First-principles data

[r2SCAN meta-GGA] Mg4GeSiO8 (space group F-43m): atomic volume = 10 A^3/atom
[PET-MAD-S 1.6 (machine-learned potential)] ordered Si1.5Ge0.5C (space group #8), -1.6% biaxial strain in the (001) plane: atomic volume = 13 A^3/atom
[MACE-MPA-0 (machine-learned potential)] ordered Hf0.2Ti0.8N (space group #87), +1% uniaxial strain along [001]: atomic volume = 10 A^3/atom
[DFT-LDA] Ru2RhNi (space group P2/m), at 5 GPa: atomic volume = 12 A^3/atom
[rev-vdW-DF2] Nb2S5 (space group P2/m), at 3 GPa: atomic volume = 24 A^3/atom
[SevenNet-0 (machine-learned potential)] HfN (space group P-6m2): atomic volume = 12 A^3/atom [observed: HfN (Fm-3m): volume 11.53 Å³/atom (diffraction)]
[SevenNet-0 (machine-learned potential)] In5P3Bi2 (space group I-4m2) (remark: doubtful: it relaxed to a cell whose proportions differ from the given one's by over 8%): atomic volume = 32 A^3/atom
[DFT (PBEsol)] TiWSi4 (space group #38): atomic volume = 14 A^3/atom
[PET-OMat-S (machine-learned potential)] MgGeN2 (space group P3m1): atomic volume = 12 A^3/atom
[MS2] GaAl2As3 (space group #156), +0.8% uniaxial strain along [1-100]: atomic volume = 23 A^3/atom
[optB88-vdW] CsAu (space group #221), -2.25% uniaxial strain along [111]: atomic volume = 37 A^3/atom [observed: unstrained CsAu (Pm-3m): volume 38.60 Å³/atom (293 K, diffraction)]
[DFT (PBEsol)] ZnSiS3 (space group #9), +1.5% uniaxial strain along [001]: atomic volume = 20 A^3/atom
[SevenNet-0+D3(BJ) (machine-learned potential)] Zn2Cd3Sn3O8 (space group #5): atomic volume = 15 A^3/atom
[r2SCAN meta-GGA] LiAlTaP3 (space group #40) (remark: doubtful: it relaxed to a cell whose proportions differ from the given one's by over 8%): atomic volume = 20 A^3/atom
[r²SCAN+rVV10] Bi5SbSe2Te7 (space group P3m1): atomic volume = 33 A^3/atom
[DFT (PBE)] YNi5Sb (space group Pnma): atomic volume = 14 A^3/atom
[GFN1-xTB (tight binding)] ordered In0.5Ga0.5P (space group #8), at 1 GPa: atomic volume = 24 A^3/atom
[DFT (PBE)] Ca2ScNbO6 (space group #123): atomic volume = 13 A^3/atom
[PET-OMat-S (machine-learned potential)] TiN, +3% uniaxial strain along [001]: atomic volume = 10 A^3/atom [observed: unstrained TiN (Fm-3m): volume 9.51 Å³/atom (diffraction)]
[r2SCAN meta-GGA] ordered In0.75Ga0.25Sb0.25As0.75 (space group #25), +1% biaxial strain in the (001) plane: atomic volume = 29 A^3/atom
[MACE-MPA-0 (machine-learned potential)] LaYRu6Sn4 (space group #191): atomic volume = 20 A^3/atom
[PBE+D3(BJ)] ordered InSe0.75S0.25 (space group #156), +0.75% biaxial strain in the (0001) plane: atomic volume = 29 A^3/atom
[DFT (PBE)] CsPt2Se3 (space group #166), at 2 GPa: atomic volume = 28 A^3/atom
[SevenNet-0 (machine-learned potential)] NbGeSb (space group #129), +3% uniaxial strain along [110]: atomic volume = 20 A^3/atom